| Crystal | Space group | System | experiment | Method | Remark | Result |
|---|---|---|---|---|---|---|
| WCd24Hg7Te32 | P222, orthorhombic | - | - | r²SCAN+rVV10 | the magnetic order is undecided | magnetic moment per atom 0.00 μB/atom |
| Ga2NiLa | Cmmm, orthorhombic | - | - | DFT (r2SCAN) | - | bulk modulus K 91 GPa |
| Bi2Te3O9 | P21/c, monoclinic | - | - | HSEsol | - | magnetic moment per atom 0.00 μB/atom |
| VMnO4 | Cmcm, orthorhombic | - | - | hybrid DFT (HSE06) | - | theoretical minimum direct band gap 1.71 eV |
| skutterudite cobalt triantimonide | - | (100) surface, NSP calculation | - | DFT (r2SCAN) | - | surface energy γ 0.89 J m⁻² |
| Pd3Ca2Ge | R-3m, rhombohedral | - | - | r²SCAN+rVV10 | - | magnetic moment per atom 0.00 μB/atom |
| AlGd3O | Pm-3m, cubic | (100) surface | - | RPBE | - | ΔE_H (RPBE) -0.75 eV |
| Al3CoY3 | C2/m, monoclinic | - | - | DFT (r2SCAN) | - | volume 22.2 A^3/atom |
| columbite-type calcium metaniobate | - | - | formation enthalpy = -2664 kJ/mol, or -3.068 eV/atom (powder, 298.15 K) | hybrid DFT (HSE06) | - | heat of formation -2.97 eV atom⁻¹ |
| orthorhombic iron tetraboride | - | - | - | DFT (r2SCAN) | another defect is cheaper | formation energy of the most stable exchange antisite pair 3.16 eV |
| InY3Te6 | Pnnm, orthorhombic | - | - | DFT (r2SCAN) | - | volume 30.6 A^3/atom |
| Al3Pd2Ca | P6/mmm, hexagonal | - | - | DFT (r2SCAN) | - | modulus of rigidity (G) 53 GPa; Young's modulus E 136 GPa |
| BiTl3Cl6 | P42/m, tetragonal | - | - | hybrid DFT (HSE06) | - | theoretical electronic band gap 3.52 eV |
| AuAg2Sr | I4/mmm, tetragonal | - | - | DFT (r2SCAN) | - | magnetic moment per atom 0.00 μB/atom |
| scheelite lutetium orthovanadate | - | - | LuVO4 (I41/amd): band gap = 3.8 eV (single crystal) | hybrid DFT (HSE06) | - | theoretical minimum direct band gap 4.18 eV |
| Zn2CdMg2Te5 | C2, monoclinic | - | - | r²SCAN+rVV10 | - | heat of formation -0.72 eV atom⁻¹ |
| Nb8BaO14 | Pbam, orthorhombic | - | - | DFT (r2SCAN) | - | heat of formation -2.78 eV atom⁻¹ |
| Al35AuN36 | P3m1, trigonal | - | - | hybrid DFT (HSE06) | - | theoretical electronic band gap 0.00 eV |
| BaZr(BO3)2 (barium zirconium borate) | R-3c, rhombohedral | - | - | DFT (r2SCAN) | - | electronic dielectric permittivity ε_el (r2SCAN meta-GGA) 3.28 |
| NaSbBr4 | P2/c, monoclinic | (101) surface | - | r²SCAN+rVV10 | - | surface energy γ 0.24 J m⁻² |
| Rh3Te8 | R-3, rhombohedral | - | - | DFT (r2SCAN) | - | crystal density 8.02 g/cm³; energy above the convex hull of competing phases -10 meV/atom; cohesion energy 3.53 eV atom⁻¹; total DOS at the Fermi energy 0.29 per eV per atom |
| HfNiSi2 | P4/nmm | (102) surface, no spin | - | DFT (r2SCAN) | - | work function Φ 4.47 eV |
| GaHf4C2 | Cmcm, orthorhombic | (130) surface | - | DFT (r2SCAN) | on (130), with the saddle 0.81 eV below the gas | DFT-r2SCAN reaction barrier for H2O dissociation starting from the free molecule and clean surface 0.00 eV |
| langasite TaFe3Ba3Si2O14 | - | - | - | hybrid DFT (HSE06) | - | volume 14.5 A^3/atom |
| Bi3SmO6 | P21/c, monoclinic | - | - | DFT (r2SCAN) | - | crystal density 8.29 g/cm³; energy above the convex hull of competing phases 24 meV/atom |
| Pt12Ni4Si16B | Pm, monoclinic | NSP calculation | - | DFT (r2SCAN) | - | theoretical electronic band gap 0.00 eV |
| Ca3V2O8 (calcium orthovanadate) | R-3m, rhombohedral | - | Ca3V2O8 (R3c): formation enthalpy = -3782.5 kJ/mol (298 K) | DFT (r2SCAN) | - | heat of formation -3.04 eV atom⁻¹ |
| NbSe5 | Cmcm, orthorhombic | (010) surface | - | rev-vdW-DF2 | - | work function Φ 4.59 eV |
| Hf7ScB16 | P6/mmm, hexagonal | NSP calculation | - | DFT (r2SCAN) | - | crystal density 10.26 g/cm³; cohesion energy 7.23 eV atom⁻¹; total DOS at the Fermi energy 0.078 per eV per atom |
| Ni2CoTa | Amm2, orthorhombic | - | - | DFT (r2SCAN) | - | crystal density 12.49 g/cm³; energy above the convex hull of competing phases 12 meV/atom; cohesion energy 5.75 eV atom⁻¹; total DOS at the Fermi energy 0.24 per eV per atom |
| Co5Nb | F-43m, cubic | - | - | DFT (r2SCAN) | - | maximum on-site magnetic moment 1.81 Bohr magnetons; J_s 1.23 T; magnitude of the spin polarization at the Fermi level 51 %; energy advantage of parallel spin alignment over the best alternative arrangement 73 meV per magnetic atom |
| WNb3S8 | R3m, rhombohedral | (0001) surface | - | r²SCAN+rVV10 | - | surface energy γ 0.20 J m⁻² |